Comparing methods with experiment: volume

### Cd2(C4H3O2N2)2(C2O4)·2H2O (P21/c)
| source | value | notes |
|---|---|---|
| r2SCAN+rVV10 | 9.74 Å³/atom | calculated |
| experiment | 10.64 Å³/atom | 296 K, diffraction |

### scheelite-type NdTaO4
| source | value | notes |
|---|---|---|
| DFT (r2SCAN) | 13.51 Å³/atom | calculated |
| experiment | 13.81 Å³/atom | diffraction |

### Sc3RuC4 (C2/m)
| source | value | notes |
|---|---|---|
| DFT (r2SCAN) | 11.53 Å³/atom | calculated |
| DFT (PBE) | 11.62 Å³/atom | calculated |
| experiment | 11.50 Å³/atom | 293 K, diffraction |

### Y2C (R-3m)
| source | value | notes |
|---|---|---|
| DFT (PBE) | 23.02 Å³/atom | calculated |
| DFT (r2SCAN) | 23.16 Å³/atom | calculated |
| hybrid DFT (HSE06) | 23.06 Å³/atom | calculated |
| experiment | 22.71 Å³/atom | diffraction |